Simulation summary

We ran PBE on intermetallic Pd2Na in P6_3/mmc, hexagonal and found that its mass per unit volume is 7.105 g/cm3, its mean nearest-neighbour (NN) spacing is 2.830 Å, its a-axis lattice constant is 5.381 Å, its c is 17.59 Å and its average Na-site bond length (16 nearest neighbors) is 3.190 Å.
We ran PET-OMat-S (machine-learned potential) on intermetallic Nb6GaAl in Pm-3, cubic and found that its formation energy per atom is -0.2 eV/atom.
We ran HSE06@PBE on trigermanium tetranitride (Ge3N4) in I-43d, cubic (+2.4% [110] uniaxial strain, lateral dimensions fixed) and found that its calculated Eg^dir is 2.978 eV.
When CrMn2Ni3P3 in Amm2 (-3% biaxial strain in the (010) plane) is calculated with PBEsol, the atomic volume is 11 Å³/atom.
When 15R-ZnS in R3m is calculated with r2SCAN (remark: doubtful: it includes the strain energy of another functional's geometry), the energy relative to the P63mc (form 1) phase is -0.39 meV per atom.
When CrMoO6 (chromium molybdenum oxide) in Cmmm, orthorhombic is calculated with PET-MAD-S 1.6 (machine-learned potential) (remark: without LO-TO splitting), the top zone-centre optical mode is 940 cm-1.
We ran PBEsol on Sr2RuNbO6 (strontium ruthenium niobium oxide) in I4/m, tetragonal (ε_[110] = -2%, uniaxial) and found that its near-Fermi-level density of states (DOS, window half-width ≈ 0.2 eV) is 0.330 states/eV per atom, its spin polarization near the Fermi level is -72.81 %, its maximum local spin moment is 0.746 Bohr magnetons, its elastic strain energy is 4.910 meV per atom and its stress along the uniaxial loading direction (positive for tension) is -6.444 GPa.
We ran GFN1-xTB (tight binding) on In4PAs2Sb in Amm2, orthorhombic and found that its atomic volume is 29 Å³/atom.
When Ta2NbSi6 in C222 is calculated with PBEsol, the atomic volume is 14 Å³/atom.
When PtCo2NiB4 in Pm is calculated with PBEsol, the calculated bandgap is 0.0 eV.
When Mn2Sr3P2As2 in C2/c, monoclinic is calculated with PBE, the magnetic moment per atom is 0.0 Bohr magnetons per atom.
When In2GaAsSb2 in Imm2 (+3.6% biaxial strain in the (010) plane, other dimensions held) is calculated with PET-OMat-S (machine-learned potential), the lowest Γ-point phonon frequency excluding acoustic modes (imaginary reported as negative) is 45.84 cm-1.
We ran PBEsol on perovskite potassium zinc trifluoride in Pm-3m, cubic (ε_[001] = -1%, uniaxial) and found that its static dielectric constant κ is 9. Measurements on unstrained KZnF3 (Pm-3m) find a static permittivity of 8.6 (single crystal, infrared reflectivity at room temperature).
When ZrMoC2 (zirconium molybdenum carbide) in R-3m, rhombohedral is calculated with RPBE, the near-Fermi-level density of states (DOS, window half-width ≈ 0.2 eV) is 0.331 states/eV per atom and the mean carrier speed at the Fermi energy is 4.828 10⁵ m/s.
When TiFeBiPbO6 in Imm2, orthorhombic (biaxial ε∥ = +1%, (001) plane) is calculated with PBEsol, the atomic volume is 13 Å³/atom.
We ran PBE+U on CuMnTi2F11 in C2/m and found that its atomic volume is 13 Å³/atom.